Simulation summary

At the r²SCAN+SOC level, Pt4Cu3Al3 in P3m1 shows a computed bandgap of 0.00 eV. When GeSe (Pnma) is measured, a = 10.82, b = 3.85, c = 4.4 Å (diffraction, on the paper's own axes). At the r²SCAN+rVV10 level, α-GeSe (remark: doubtful: two programs disagree under rev-vdW-DF2) shows a c-axis length of 4.518 angstrom. According to r²SCAN+SOC, Ga substituting for B in Pd2B in Pnnm (1 in 8) (remark: doubtful: it includes the strain energy of another functional's geometry) has an energy of substitution of 0.51 eV. At the GGA-PBEsol level, an Al-on-Ge substitution (AlGe) in Cu2FeGeSe4 in Fmm2 (1 out of 4) shows a cell parameter a of 7.792 angstrom, a cell parameter along the b axis of 7.824 angstrom, a c-axis length of 10.99 angstrom, a doped-site bond distance d_avg, averaged over the 4 nearest neighbours of 2.412 angstrom and a ΔV_atom/V_atom of -0.111 %.